How well do first-principles methods describe URe2 (Cmcm)?

Volume
- calculated, DFT-r2SCAN: 17.88 Å³/atom
- calculated, MACE-MPA-0 (machine-learned potential): 18.14 Å³/atom
- calculated, PET-OMat-S (machine-learned potential): 18.16 Å³/atom
- calculated, DFT-PBEsol: 17.55 Å³/atom
- calculated, DFT (LDA): 17.26 Å³/atom
- calculated, DFT-PBE: 18.13 Å³/atom
- lab: 18.12 Å³/atom (diffraction)